La2AgP2O (C2/m, no. 12) was studied in HSE03, where its calculated band gap equals 0.44 eV.
Within optB86b-vdW, BaAu2BAs (I4mm) is found to have a volume of 23.3 Å³ per atom.
MgZnO2 (R3m) (at 2.5 GPa) was studied in DFT-r2SCAN, where its calculated smallest direct gap equals 2.255 eV. In the lab, MgZnO2 (alloy, P63mc) shows a band gap of 4.5 eV (film).
YGe3 (Cmcm, no. 63) (+1.6% biaxial strain in the (010) plane) was studied in MACE-MPA-0 (machine-learned potential), where its volume equals 21.6 Å³ per atom.
Pb6SSe3Te2 (Pmm2, no. 25) was studied in DFT (LDA) (remark: doubtful: it includes the strain energy of another functional's geometry), where its formation energy equals -0.43 eV per atom.
Within r2SCAN+rVV10, cubic LaFeO3 (Pm-3m) is found to have a net magnetic moment of 0.81 μB per atom. In experiments on LaFeO3 (orthorhombic perovskite, Pnma), the saturation moment per atom is 0.0088 μB (single crystal, in a saturating field, weak ferromagnetic moment of canted antiferromagnet, bulk).
KSmSe2 (R-3m, no. 166) was studied in DFT-HSE06, where its calculated band gap equals 0.00 eV.
Within N12, MgRuAl (Pmmm, no. 47) is found to have a calculated band gap of 0.00 eV.
Pd7Pb (I4/mmm) was studied in DFT-PBEsol, where its elastic constant C33 equals 211.3 GPa, its elastic constant C44 equals 74.88 GPa, its Poisson's ratio (Hill average) equals 0.382, its longitudinal speed of sound in a polycrystal equals 4.355 km/s, its transverse speed of sound in a polycrystal equals 1.905 km/s and its elastic Debye temperature equals 257.1 K.
Within DFT (LDA), TiNi2Pb (Fm-3m, no. 225) is found to have a bulk modulus of 182 GPa.
Within AM05, Al3PSb2 (P3m1) (remark: doubtful: the gap is so narrow that the bands may be crossed or inverted) is found to have a calculated band gap of 0.03 eV.
Within HISS+SOC, In4N2PSb (Cm) is found to have a density of states within about 0.2 eV of the Fermi level of 0.114 states/eV per atom.
Within DFT-HSE06, MoCo2NiAl2 (I4mm) (remark: doubtful: it relaxed to a cell whose proportions differ from the given one's by over 8%) is found to have a calculated band gap of 0.00 eV.
Within AM05, TiRuNiAl (P4mm, no. 99) is found to have a density of states within about 0.2 eV of the Fermi level of 0.375 states/eV per atom and a mean Fermi velocity of 3.669 10⁵ m/s.
LaRuSn (P4/nmm, no. 129) was studied in PET-OMat-S (machine-learned potential), where its lowest optical phonon at the zone centre (negative if imaginary) equals 71.89 cm⁻¹.
Within BEEF-vdW, Zr3S3Se2Te (P3m1, no. 156) (-0.8% biaxial strain in the (0001) plane) is found to have a density of states within about 0.2 eV of the Fermi level of 0.217 states/eV per atom, an energy relative to the unstrained cell of 1.111 meV/atom and a mean in-plane stress, positive in tension of -0.863 GPa.
Ti6Ga2C (P4/mmm, no. 123) (+2% uniaxial strain along [001]) was studied in DFT-r2SCAN (remark: without LO-TO splitting), where its highest zone-center phonon frequency equals 718 cm⁻¹.
Nb2MoRu (P4/mmm, no. 123) was studied in vdW-DF2, where its lowest optical phonon at the zone centre (negative if imaginary) equals 128.8 cm⁻¹.
Na2ScSbTe4 (P2/m) was studied in DFT-HSE06, where its calculated smallest direct gap equals 1.587 eV.
CsRbK2Cd4As4 (C2/m, no. 12) (+2.4% uniaxial strain along [001]) was studied in DFT-r2SCAN, where its energy relative to the unstrained cell equals 3.946 meV/atom and its uniaxial stress, positive in tension equals 1.649 GPa.
Within OFR2, IrAg2CuAl4 (P3m1) (+1.6% uniaxial strain along [11-20]) is found to have a density of states within about 0.2 eV of the Fermi level of 0.238 states/eV per atom.
Within PET-OMat-S (machine-learned potential), MgGeN2 (R3m, no. 160) (+3% biaxial strain in the (10-10) plane, other dimensions held) is found to have an energy relative to the unstrained cell of 19.37 meV/atom and a mean in-plane stress, positive in tension of 7.862 GPa.
Within evGW0@PBEsol, Zn3S2Se (Imm2, no. 44) is found to have a calculated smallest direct gap of 3.116 eV.
MgHfCu4Zn2 (P4/mmm, no. 123) was studied in MACE-MPA-0 (machine-learned potential), where its lowest optical phonon at the zone centre (negative if imaginary) equals 24.27 cm⁻¹.